When Pd2NiSn (Fm-3m) is calculated with MACE-MPA-0 (machine-learned potential), the softest optical mode frequency at q = 0 (negative if unstable) is 123.7 cm⁻¹. We ran r²SCAN on rhombohedral elemental antimony (R-3m) (biaxially strained by -3% in the (10-10) plane) (remark: without LO-TO splitting) and found that its highest phonon wavenumber at q = 0 (without LO–TO splitting) is 155 cm⁻¹. Experimentally, unstrained Sb (R-3m) has a highest zone-centre phonon of 155.8 cm⁻¹ (single crystal, 7 K, femtosecond pump-probe reflectivity). When Zr2NiP (Amm2) is calculated with HSE, the volume per atom is 16.5 Å^3/atom. We ran LDA on SrCa2P2 (P-3m1) and found that its harmonic mean of the directional hole effective masses is 0.689 m_0, its GH is 24.92 GPa, its Young's modulus (Voigt–Reuss–Hill average) is 63.52 GPa, its elastic modulus C11 is 85.40 GPa and its elastic modulus C12 is 39.25 GPa.